Calculated properties

Crystal	Space group	Case	lab value	Functional	Calculated band-gap energy [eV]
In3Ga5Se8	-	sheet	-	r²SCAN+D4	2.27
triclinic AgSiF₆	#2	2D sheet, 2-layer stack	-	PBE+D3	0.00
rhombohedral InSbSeTe₂	#160	2D sheet, 3-layer stack	-	LDA	0.19
perovskite BaZrS3	Pnma	-	band gap = 1.83 eV (distorted perovskite, powder, diffuse reflectance and transmittance)	HSE06@PBE	2.09
3R-WS2	R3m	sheet, 3 layers	WS2 (R3m): optical gap = 1.95 eV (film, 1 layer, 295 K, micro-photoluminescence peak)	HSE06@PBE	1.63
monoclinic ordered Cs₀.₅Rb₀.₅GaS₂	#5	(100) facet, 17.7 Å thick film	-	PBE+D4	2.47
monoclinic SnSSe	#12	2D sheet, 2-layer stack	SnSSe (alloy, P-3m1): band gap = 1.59 eV (nanostructure, diffuse reflectance)	r²SCAN+D3(BJ)	1.25
indium monophosphide (InP)	-	-	band gap = 1.34 eV (zinc blende, 300 K)	LDA	0.44